Computed values

KNi2TeS in #107 (double counting: fixed, kelvin: 600) was studied in PBEsol+DMFT at 600 K with a fixed double counting, where its relative DMFT spectral weight of the magnetic ions at the poorer gap edge (taken as 0 for no gap or a gap set by a wide band) equals 0.0 %.

MgPt3B in #189 was studied in DFT-r2SCAN, where its bulk elastic modulus equals 202 GPa.

Within DFT-PBE, LiSc2Al9 in #123 is found to have a magnetization M of 0.00 μ_B/atom.

Within DFT-PBE, Rb2ICl2 in Cmmm is found to have an average volume per atom of 51.1 Å³ per atom.

When MgCu2 (Fd-3m) is measured, the density is 5.76 g/cm³ (single crystal, 298 K). Within DFT-r2SCAN, C15 MgCu2 is found to have a crystal density of 5.97 g/cm^3, an E_coh per atom of 3.29 eV atom⁻¹ and a DOS(E_F) of 0.39 per eV per atom.

LiMo4S8 in #160 was studied in DFT-r2SCAN, where its E_form equals -0.97 eV atom⁻¹.

When K2Au2P2Se6 (C2/m) is measured, the band gap is 1.93 eV (powder, 295 K, diffuse reflectance absorption edge). Within DFT-HSE06, K2Au2P2Se6 in #12 is found to have a theoretical E_g of 1.70 eV.

Within r2SCAN+rVV10, GdZn2 in Imma is found to have a maximum local magnetic moment of 7.24 μ_B, a saturation magnetisation μ_0M_s of 1.52 T, a modulus of the electron spin polarization P(E_F) of 8 % and an energy of the lowest non-ferromagnetic order relative to the ferromagnetic state of 14 meV per magnetic atom.

Rh2Pt6B in Fm-3m was studied in DFT-r2SCAN, where its E_form equals -0.01 eV atom⁻¹.

IrVO4 in I41md was studied in r2SCAN+rVV10, where its E_form equals -1.81 eV atom⁻¹.

Within DFT-r2SCAN, MgNi5 in #216 is found to have a magnetization M of 0.45 μ_B/atom.

Within DFT-r2SCAN, SrBe2(BO3)(PO4) in Pc is found to have an average volume per atom of 10.3 Å³ per atom.

Within DFT-r2SCAN, LaSbOSe2 in #14 is found to have an average volume per atom of 25.5 Å³ per atom.

CsPb2Nb3O10 in #123 was studied in DFT-PBE, where its crystal density equals 6.58 g/cm^3, its decomposition energy ΔE_d (compound minus competing phases) equals 10 meV/atom and its E_coh per atom equals 5.94 eV atom⁻¹.

Within HSEsol, ordered ZnTe0.25S0.75 in #121 is found to have an E_form of -0.84 eV atom⁻¹.

In the lab, CeAl2 (Fd-3m) shows a bulk modulus of 63 GPa (C15 Laves, powder, 298 K, methanol-ethanol medium, high-pressure XRD). cubic Laves phase CeAl2 was studied in DFT-PBE, where its bulk elastic modulus equals 72 GPa.

TlBa2YCu2O7 in #123 was studied in DFT-r2SCAN, where its E_form equals -2.06 eV atom⁻¹.

NaAgBi2S4 in #10 was studied in DFT-HSE06, where its theoretical E_g equals 1.27 eV.

ZrZnGe in #129 (nonmagnetic calculation) was studied in DFT-r2SCAN, where its crystal density equals 7.39 g/cm^3, its E_coh per atom equals 4.23 eV atom⁻¹ and its DOS(E_F) equals 0.32 per eV per atom.

Within DFT-PBE, CrAg6Ge6 in #164 is found to have an E_form of 0.20 eV atom⁻¹.

RbKMn2F6 in #225 was studied in r2SCAN+U, where its maximum local magnetic moment equals 4.24 μ_B, its saturation magnetisation μ_0M_s equals 0.00 T and its energy of the lowest non-ferromagnetic order relative to the ferromagnetic state equals -31.3 meV per magnetic atom.

EuRh3B2 in #191 was studied in DFT-r2SCAN, where its E_form equals -0.68 eV atom⁻¹.

KCoO2 in I-42d (element: Co) was studied in PBEsol+U+V, where its mean Hubbard parameter U from linear-response calculations equals 7.17 eV, its linear-response inter-site V averaged over the ligands equals 1.64 eV and its d character of the VBM (PBEsol+U+V) equals 19 %.

Within DFT-r2SCAN, LuThPd in #62 is found to have a crystal density of 11.12 g/cm^3, a decomposition energy ΔE_d (compound minus competing phases) of 124 meV/atom, an E_coh per atom of 5.30 eV atom⁻¹ and a DOS(E_F) of 1.04 per eV per atom.

Within r2SCAN+U, SrFeSi2O6 in I4/m is found to have a maximum local magnetic moment of 3.44 μ_B, a saturation magnetisation μ_0M_s of 0.00 T and an energy of the lowest non-ferromagnetic order relative to the ferromagnetic state of -14 meV per magnetic atom.

Within r2SCAN0, CsB2F7 in #11 is found to have an E_form of -3.26 eV atom⁻¹.

Within DFT-r2SCAN, Y2Rh5B2 in Pbam is found to have an E_form of -0.81 eV atom⁻¹.

Within r2SCAN+U, Na3NiCoMnO6 in Cm is found to have a magnetization M of 0.00 μ_B/atom.

Cs2AlH3 in #186 was studied in DD-r2SCANH with spin-orbit coupling, where its lowest direct band-to-band transition energy minus band gap in DD-r2SCANH equals 0.00 eV.

HfSnO3 in #160 was studied in DFT-r2SCAN, where its crystal density equals 7.97 g/cm^3 and its E_coh per atom equals 6.33 eV atom⁻¹.

Within DFT-r2SCAN, NaLuHf2O4F4 in I-42m is found to have an E_form of -3.75 eV atom⁻¹.

CsVI3 in #194 was studied in r2SCAN+rVV10, where its crystal density equals 4.93 g/cm^3, its decomposition energy ΔE_d (compound minus competing phases) equals -31 meV/atom and its E_coh per atom equals 3.28 eV atom⁻¹.